First-principles data

Ti3GeO8 [P3m1], +2% biaxial strain in the (11-20) plane | GGA-PBEsol | unit-cell edge length a: 5.897 Å | lattice constant c: 9.753 Å | crystal density: 1.994 g/cc | avg. NN distance rNN: 1.790 Å | shortest O nearest-neighbour distance: 1.764 Å | first-shell O bond distance (max.): 1.825 Å
PbTiO₃ [Pm3̄m], at 20 GPa | r²SCAN | unit-cell edge length a: 3.824 Å | crystal density: 9.000 g/cc | avg. NN distance rNN: 2.070 Å | avg. NN distance at the Ti site (6 neighbors): 1.912 Å; vs experiment: PbTiO3 (cubic perovskite, Pm-3m) at ambient pressure: a = 3.964 Å (cubic phase); PbTiO3 (tetragonal perovskite, P4mm) at ambient pressure: density 7.97 g/cm³
Sr2HfFeO6 [Fm-3m], spins ferromagnetic | GGA-PBE | unit-cell edge length a: 7.908 Å | crystal density: 6.791 g/cc | avg. NN distance rNN: 2.091 Å
BeZn₃Te₄ [P3m1] | GGA-PBEsol | unit-cell edge length a: 4.199 Å | lattice constant c: 13.87 Å | crystal density: 5.608 g/cc | avg. NN distance rNN: 2.554 Å | shortest Be nearest-neighbour distance: 2.444 Å | first-shell Be bond distance (max.): 2.531 Å
TaNb2P3 [Fdd2], -0.75% biaxial strain in the (001) plane | GGA-PBEsol | unit-cell edge length a: 4.655 Å | lattice constant b: 13.96 Å | lattice constant c: 11.37 Å | crystal density: 8.266 g/cc | avg. NN distance rNN: 2.511 Å | shortest P nearest-neighbour distance: 2.511 Å
SrCuSb [P6₃/mmc], +1% biaxial strain in the (0001) plane | r²SCAN | unit-cell edge length a: 4.559 Å | lattice constant c: 8.835 Å | crystal density: 5.701 g/cc | avg. NN distance rNN: 2.900 Å | shortest Sb nearest-neighbour distance: 2.632 Å | first-shell Sb bond distance (max.): 2.632 Å; vs experiment: unstrained SrCuSb (P63/mmc): a = 4.527, c = 8.749 Å (295 K, powder XRD)
HgZn3S2Se2 [Cm], -0.75% uniaxial strain along [100] | r²SCAN | unit-cell edge length a: 26.84 Å | lattice constant b: 3.980 Å | lattice constant c: 6.976 Å | crystal density: 5.696 g/cc | avg. NN distance rNN: 2.394 Å | shortest Hg nearest-neighbour distance: 2.519 Å
GeAsSe, freestanding sheet | GGA-PBEsol | unit-cell edge length a: 5.034 Å | lattice constant b: 10.18 Å | avg. NN distance rNN: 2.398 Å | height difference Δz between the highest and lowest atoms: 3.406 Å | shortest Se nearest-neighbour distance: 2.365 Å | first-shell Se bond distance (max.): 2.385 Å
MgCd₂Zn₅O₈ [P3m1] | GGA-PBEsol | unit-cell edge length a: 3.301 Å | lattice constant c: 21.65 Å | crystal density: 5.723 g/cc | avg. NN distance rNN: 1.999 Å
cubic Laves phase Au₂Bi | GGA-PBE | unit-cell edge length a: 8.082 Å | crystal density: 15.17 g/cc | avg. NN distance rNN: 3.022 Å | shortest Bi nearest-neighbour distance: 3.351 Å | first-shell Bi bond distance (max.): 3.500 Å; vs experiment: a = 7.96 Å (C15 (Cu2Mg type), diffraction), density 15.891 g/cm³ (maldonite (Cu2Mg type), 298 K, X-ray diffraction)
GdNi₉Ge₂ [I4₁/amd] | PBE+U | unit-cell edge length a: 9.897 Å | lattice constant c: 6.270 Å
HfZrN₂ [P3m1], at 3 GPa | GGA-PBEsol | unit-cell edge length a: 3.130 Å | lattice constant c: 21.58 Å | crystal density: 10.80 g/cc | avg. NN distance rNN: 2.248 Å | shortest Hf nearest-neighbour distance: 2.236 Å | first-shell Hf bond distance (max.): 2.253 Å
WMo₃N₄ [P2/m], +1.2% biaxial strain in the (010) plane | r²SCAN | unit-cell edge length a: 4.985 Å | lattice constant b: 2.822 Å | lattice constant c: 5.764 Å | crystal density: 10.80 g/cc | avg. NN distance rNN: 2.179 Å | shortest Mo nearest-neighbour distance: 2.183 Å
NaFe₃O₂F₆ [P2₁/c] | PBE+U | unit-cell edge length a: 5.665 Å | lattice constant b: 4.858 Å | lattice constant c: 10.48 Å | conventional unit cell angle β: 97.00 deg
Nb₇Mn₆B₆C₂ [P6/m] | GGA-PBE | unit-cell edge length a: 9.176 Å | lattice constant c: 3.121 Å
CoAl2 [Cmmm], at 10 GPa | LDA | unit-cell edge length a: 4.030 Å | lattice constant b: 11.98 Å | lattice constant c: 2.875 Å | crystal density: 5.403 g/cc | avg. NN distance rNN: 2.409 Å | shortest Co nearest-neighbour distance: 2.392 Å
Ge2Sb2Te5 [Cm], -2% biaxial strain in the (001) plane | GGA-PBEsol | unit-cell edge length a: 13.08 Å | lattice constant b: 5.890 Å | lattice constant c: 9.327 Å | crystal density: 6.535 g/cc | avg. NN distance rNN: 2.844 Å | shortest Ge nearest-neighbour distance: 2.744 Å; vs experiment: unstrained Ge2Sb2Te5 (trigonal, P-3m1): density 6.441 g/cm³ (X-ray density)
Cs₃LuCl₃Br₃ [R3m], at 1 GPa | GGA-PBEsol | unit-cell edge length a: 8.378 Å | lattice constant c: 19.02 Å | crystal density: 3.963 g/cc | avg. NN distance rNN: 2.868 Å
Gd₂SiWO₈ [I4̄] | GGA-PBEsol | unit-cell edge length a: 5.078 Å | lattice constant c: 11.04 Å | crystal density: 7.635 g/cc | avg. NN distance rNN: 1.835 Å | shortest Gd nearest-neighbour distance: 2.313 Å | first-shell Gd bond distance (max.): 2.451 Å
SnGeSi₁₄ [P4̄2m] | GGA-PBEsol | unit-cell edge length a: 5.520 Å | lattice constant c: 11.04 Å | crystal density: 2.886 g/cc | avg. NN distance rNN: 2.377 Å
VGe₂Sb [R3m], -0.8% biaxial strain in the (0001) plane | GGA-PBEsol | unit-cell edge length a: 3.603 Å | lattice constant c: 20.23 Å | crystal density: 6.964 g/cc | avg. NN distance rNN: 2.565 Å | shortest Ge nearest-neighbour distance: 2.513 Å | first-shell Ge bond distance (max.): 3.003 Å
SnGeSb₂Te₅ [Cm] | r²SCAN | unit-cell edge length a: 13.87 Å | lattice constant b: 6.177 Å | lattice constant c: 9.803 Å | crystal density: 5.991 g/cc | avg. NN distance rNN: 2.870 Å | conventional unit cell angle β: 134.9 deg; vs experiment: SnGeSb2Te5 (trigonal, P-3m1): density 6.46 g/cm³ (X-ray density)
ScIn2GaO6 [R3] | GGA-PBE | unit-cell edge length a: 5.381 Å | lattice constant c: 14.40 Å | crystal density: 6.072 g/cc | avg. NN distance rNN: 2.050 Å | shortest Ga nearest-neighbour distance: 1.986 Å | first-shell Ga bond distance (max.): 2.123 Å
CdHgSeTe [Pmm2], -1% biaxial strain in the (001) plane | GGA-PBE | unit-cell edge length a: 4.502 Å | lattice constant b: 4.510 Å | lattice constant c: 6.494 Å | crystal density: 6.544 g/cc | avg. NN distance rNN: 2.743 Å | shortest Te nearest-neighbour distance: 2.832 Å
MoCrB₄ [P6/mmm], +0.75% uniaxial strain along [1-100] | GGA-PBE | unit-cell edge length a: 3.038 Å | lattice constant c: 6.288 Å | crystal density: 6.345 g/cc | avg. NN distance rNN: 1.948 Å | shortest Cr nearest-neighbour distance: 2.293 Å | first-shell Cr bond distance (max.): 2.302 Å
MgGeN2 [P3m1], -1% biaxial strain in the (0001) plane | GGA-PBEsol | unit-cell edge length a: 3.177 Å | lattice constant c: 5.395 Å | crystal density: 4.400 g/cc | avg. NN distance rNN: 1.868 Å | shortest Ge nearest-neighbour distance: 1.755 Å | first-shell Ge bond distance (max.): 1.984 Å; vs experiment: unstrained MgGeN2 (Pna21): density 4.41 g/cm³ (X-ray density, X-ray powder diffraction)
CuAu-ordered GaInSb₂, at 4 GPa | GGA-PBE | unit-cell edge length a: 4.408 Å | lattice constant c: 6.261 Å | crystal density: 5.841 g/cc | avg. NN distance rNN: 2.674 Å | avg. NN distance at the In site (4 neighbors): 2.767 Å
Sr4TiCr2O10 [Imm2] | PBE+U | unit-cell edge length a: 3.919 Å | lattice constant b: 27.94 Å | lattice constant c: 3.922 Å
Ga₆P₅As [P4̄m2] | GGA-PBEsol | unit-cell edge length a: 3.871 Å | lattice constant c: 16.41 Å | crystal density: 4.378 g/cc | avg. NN distance rNN: 2.365 Å | shortest As nearest-neighbour distance: 2.420 Å | first-shell As bond distance (max.): 2.420 Å
InGa₅N₆ [Cm] | r²SCAN | unit-cell edge length a: 16.94 Å | lattice constant b: 3.241 Å | lattice constant c: 5.280 Å | crystal density: 6.273 g/cc | avg. NN distance rNN: 1.959 Å | conventional unit cell angle β: 90.09 deg
pilsenite (Bi4Te3) [R-3m], +3% biaxial strain in the (0001) plane | GGA-PBE | unit-cell edge length a: 4.644 Å | lattice constant c: 41.40 Å | crystal density: 7.850 g/cc | avg. NN distance rNN: 3.160 Å | shortest Te nearest-neighbour distance: 3.140 Å | first-shell Te bond distance (max.): 3.317 Å; vs experiment: unstrained Bi4Te3 (pilsenite, R-3m): a = 4.451, c = 41.888 Å, density 8.45 g/cm³
PI₃ [R3̄], at 8 GPa | r2SCAN+D3(BJ) | unit-cell edge length a: 6.521 Å | lattice constant c: 18.19 Å | crystal density: 6.124 g/cc | dilatation ΔV/V: -29.52 %; vs experiment: PI3 (hexagonal, P63) at ambient pressure: density 4.18 g/cm³ (X-ray density)